Computed values

When wurtzite ZnO (space group P63mc) is calculated with SevenNet-0+D3(BJ) (machine-learned potential), the volume is 12.2 Å³ per atom. Measurements on it find a volume of 11.90 Å³/atom (298 K, diffraction).
We ran GGA-PBEsol on ordered CsPbI2.5Br0.5 (space group Amm2, orthorhombic) and found that its calculated band gap is 1.45 eV.
We ran MS-PBEl on CdSn3Se4 (space group Pm-3m) and found that its volume is 26.3 Å³ per atom.
We ran GGA-PBEsol on AgSO4 (silver(II) sulphate) (space group P-1, triclinic) (+1.5% biaxial strain in the (010) plane) and found that its calculated band gap is 0.00 eV.
When tetragonal scheelite bismuth vanadium tetraoxide is calculated with r²SCAN (remark: doubtful: two programs disagree under PBEsol), the static dielectric constant is 74.6. As measured, BiVO4 (monoclinic scheelite) has a static permittivity of 68 (ceramic, at microwave frequency).
We ran LC-ωPBE on CaHgCl2 (space group R-3m) (+3.38% shear strain between [0001] and [11-20]) and found that its calculated smallest direct gap is 8.135 eV.
When ordered Ta0.75Nb0.25As0.25P0.75 (space group Cm, monoclinic) is calculated with r²SCAN, the mean distance from Nb to its 6 nearest neighbours is 2.557 Å and the mean distance from Ta to its 6 nearest neighbours is 2.555 Å.
We ran r²SCAN on ordered Mg0.25Cd0.75S (space group P3m1, trigonal) (+1.5% uniaxial strain along [0001]) and found that its lowest optical phonon at the zone centre (negative if imaginary) is 35.85 cm⁻¹, its mean electronic relative permittivity is 4.935 and its long-wavelength refractive index (mean over directions) is 2.222.
When scheelite strontium tungsten oxide (space group I4_1/a, tetragonal) is calculated with HSE, the highest zone-centre vibration of the computed cell is 955.3 cm⁻¹.
We ran LDA on BaMgInSn2 (space group I-4m2, tetragonal) and found that its lowest optical phonon at the zone centre (negative if imaginary) is 46.25 cm⁻¹.
When Ag4S3O3 (space group P1, triclinic) (-2% biaxial strain in the (100) plane) is calculated with GW (G₀W₀@HSE06) (remark: doubtful), the calculated smallest direct gap is 1.136 eV.
When LuNbGe4 (space group Amm2) is calculated with HSE, the volume is 18.1 Å³ per atom.
When SrLaAg2Sb2 (space group P-3m1) is calculated with optPBE-vdW, the density of states within about 0.2 eV of the Fermi level is 0.417 states/eV per atom.
When MoP (space group P-6m2) (+1.6% uniaxial strain along [1-100]) is calculated with r²SCAN, the mean transverse strain is -0.372 %.
We ran DD-RSH-CAM on ordered Ga0.5Al0.5N (space group P4/nmm, tetragonal) (at 2 GPa) and found that its calculated band gap is 4.08 eV.
When HfV5C3N3 (space group P3m1) is calculated with HSE, the density of states within about 0.4 eV of the Fermi level is 0.331 states/eV per atom.
We ran LDA+U on RbMgZnBO3Br2 (space group R3, rhombohedral) and found that its mean electron effective mass is 0.41 electron masses.
We ran r²SCAN on TiTa2Sb (space group P42/mmc) (on the lattice of TiV2Sb) and found that its density of states within about 0.2 eV of the Fermi level is 0.886 states/eV per atom.
We ran GGA-PBEsol on Ca2SnTe3 (space group Immm, orthorhombic) (-2% uniaxial strain along [010]) (remark: doubtful) and found that its static dielectric constant is 34.3.
When NbCu3 (space group P4/nmm) is calculated with PET-OMat-S (machine-learned potential), the formation energy is 0.04 eV per atom.
When ordered W0.375Mo0.625 (space group P4/mmm, tetragonal) (on the lattice of W3Cr5) is calculated with AM05+SOC, the density of states within about 0.2 eV of the Fermi level is 0.516 states/eV per atom.
When Sr2Au3Ge (space group R-3m, rhombohedral) is calculated with HISS, the lowest optical phonon at the zone centre (negative if imaginary) is 31.26 cm⁻¹.
When InZnF3 (space group Pm-3m, cubic) is calculated with PET-MAD-S 1.6 (machine-learned potential), the lowest optical phonon at the zone centre (negative if imaginary) is 36.71 cm⁻¹.
We ran GGA-PBEsol on ordered Mg0.25Hg0.25Zn0.5S (space group P-4m2, tetragonal) and found that its volume is 21.5 Å³ per atom.